skutterudite CoSb3: theory against experiment

Electronic dielectric constant: expt.: 25 (skutterudite, approximate value); 25.6 (far-infrared reflectivity) | calculated: r2SCAN shifted to the HSE06 gap 23.1; DFT-r2SCAN 26.5
Electron mass: expt.: 1.65 m_e (single crystal, n-type, approximate, from transport); 3.1 m_e (skutterudite, unfilled) | calculated: DFT-r2SCAN 0.54 m_e
Density: expt.: 7.64 g/cm³ (skutterudite, 298 K, X-ray density) | calculated: DFT-PBE 7.44 g/cm³; r2SCAN+rVV10 7.66 g/cm³; DFT-r2SCAN 7.59 g/cm³; DFT-PBEsol 7.768 g/cm³
Longitudinal speed of sound: expt.: 4.65 km/s (skutterudite, 298 K, 95% dense); 4623 m/s, or 4.623 km/s; 4.59 km/s | calculated: r2SCAN+rVV10 4.92 km/s; optB86b-vdW 4.72 km/s; rVV10 4.56 km/s; vdW-DF2 4.23 km/s; PBE+U 4.62 km/s; DFT-PBEsol 4.83 km/s; DFT (LDA) 4.91 km/s; optB88-vdW 4.64 km/s; PBE+D3 4.79 km/s; DFT-PBE 4.667 km/s; BLYP 4.4 km/s; AM05 4.82 km/s; DFT-r2SCAN 4.87 km/s; r2SCAN+D3 4.93 km/s
Volume: expt.: 23.69 Å³/atom (diffraction); 23.05 Å³/atom (diffraction) | calculated: DFT-PBEsol 22.67 Å³/atom; DFT-r2SCAN 23.21 Å³/atom; MS2 22.92 Å³/atom; AM05 22.58 Å³/atom; PBE0 22.81 Å³/atom; HSEsol 22.2 Å³/atom; PET-OMAD-S (machine-learned potential) 22.7 Å³/atom; optB86b-vdW 23.27 Å³/atom; r2SCANh 22.96 Å³/atom; DFT-HSE06 22.71 Å³/atom; r2SCAN+D3 22.81 Å³/atom; revPBE 24.07 Å³/atom; DFT (LDA) 22.15 Å³/atom; vdW-DF3-opt2 23.31 Å³/atom
Mean speed of sound: expt.: 2.93 km/s (pulse echo); 2.934 km/s | calculated: DFT-r2SCAN 3.26 km/s; r2SCAN+rVV10 3.26 km/s
Debye temperature: expt.: 307 K (skutterudite); 319 K (skutterudite, 298 K, from elastic constants, 95% dense); 306 K (from elastic constants, from measured speeds of sound) | calculated: revPBE 314 K; r2SCAN+rVV10 342 K; DFT-PBE 319 K; DFT-HSE06 348 K; PBE0 351 K; revPBE+D3 333 K; AM05 332 K; B3LYP 330 K; DFT-r2SCAN 339 K; PBE+U 317 K; DFT (LDA) 338 K; DFT-PBEsol 332 K; vdW-DF2 284 K; optB86b-vdW 323 K
Thermal expansion at 300 K: expt.: 9.9 10⁻⁶/K (skutterudite, 300 to 800 K, synchrotron powder XRD) | calculated: DFT-r2SCAN 8.5 10⁻⁶/K
Bulk modulus: expt.: 82 GPa (skutterudite, 298 K, 95% dense) | calculated: RPBE 78.3 GPa; BEEF-vdW 76.8 GPa; DFT (LDA) 103 GPa; PET-MAD, Reuss's bound at 300 K, on a structure that the potential relaxed and DFT didn't 83.7 GPa; revPBE 80.1 GPa; DFT-r2SCAN 92 GPa; AM05 96.4 GPa; DFT-PBEsol 96.77 GPa; DFT-HSE06 94 GPa; revPBE+D3 97.9 GPa; PBE0 94.7 GPa; BLYP 67.8 GPa; DFT-PBE 84.8 GPa; LAK 72.8 GPa
Shear modulus: expt.: 61 GPa (skutterudite, 298 K, 99% dense); 57 GPa (skutterudite, 298 K, 95% dense); 60 GPa (skutterudite, 298 K, 99% dense) | calculated: DFT-PBEsol 63.39 GPa; DFT-r2SCAN 65.9 GPa; HSEsol 73.8 GPa; vdW-DF2 44.3 GPa; MS2 64.6 GPa; r2SCAN+D4 67.4 GPa; DFT (LDA) 66.5 GPa; DFT-PBE 57.9 GPa; B3LYP 61.7 GPa; LAK 58.7 GPa; vdW-DF3-opt2 59.6 GPa; r2SCAN+rVV10 67 GPa; DFT-HSE06 69.6 GPa; revPBE+D3 64.3 GPa